{"compound": "In2GaTe3", "space_group": "P-3m1", "method": "GGA-PBEsol", "heat of formation [eV/atom]": -0.26}
{"compound": "ZrVIr", "space_group": "Imma", "method": "HSE", "remark": "doubtful: it includes the strain energy of another functional's geometry", "heat of formation [eV/atom]": -0.81}
{"compound": "ScBiV2O8", "space_group": "I-4m2", "method": "PBEsol0", "calculated band-gap energy [eV]": 4.14}
{"compound": "CaScCu2Pb2", "space_group": "P-3m1", "system": "+1.5% biaxial strain in the (0001) plane", "method": "HISS", "V/N [Å^3/atom]": 22.8}
{"compound": "Al5P2As3", "space_group": "I-4m2", "method": "r²SCAN", "calculated density [g/cm³]": 3.200, "mean nearest-neighbour distance [Å]": 2.417, "lattice constant a [Å]": 3.958, "cell parameter along the c axis [Å]": 27.94, "mean distance d_avg of the 4 nearest atoms from the Al site [Å]": 2.422}
{"compound": "AgBGeO4", "space_group": "I-4", "method": "r²SCAN", "electron band mass [m0]": 0.40}
{"compound": "In2Ga2N3Sb", "space_group": "R3m", "method": "LDA", "DOS near EF (about ±0.2 eV) [states/eV per atom]": 0.180}
{"compound": "D019 MoCo3", "space_group": "P63/mmc", "method": "r²SCAN", "net magnetization [μB/atom]": 0.48}
{"compound": "RbLaTl2Br6", "space_group": "R3", "method": "GGA-PBEsol", "low-frequency dielectric constant": 8.7}
{"compound": "Au3In", "space_group": "P4/mmm", "method": "vdW-DF-cx", "V/N [Å^3/atom]": 18.5, "measured": "Au3In (Pmmn): volume 17.98 Å³/atom (diffraction)"}
{"compound": "Ca3Cd6BiSb2", "space_group": "C2/m", "method": "r²SCAN", "heat of formation [eV/atom]": -0.43}
{"compound": "Al2B2N2SbAs", "space_group": "Cm", "method": "GGA-PBEsol", "V/N [Å^3/atom]": 13.3}
{"compound": "LaRuGe2", "space_group": "R-3m", "system": "using the LaNiGe2 cell parameters", "method": "PET-OMat-S (machine-learned potential)", "minimum optical phonon frequency ω_min at the Γ point (imaginary modes negative) [cm^-1]": 120.2}
{"compound": "Ti2TaC3", "space_group": "P-3m1", "method": "r²SCAN", "DOS near EF (about ±0.2 eV) [states/eV per atom]": 0.242}
{"compound": "Sc3Ag2", "space_group": "P-3m1", "method": "AM05+SOC", "remark": "doubtful: it includes the strain energy of another functional's geometry", "heat of formation [eV/atom]": -0.04}
{"compound": "TiN", "space_group": "P-6m2", "system": "on the lattice of MoN", "method": "r²SCAN+rVV10", "net magnetization [μB/atom]": 0.43}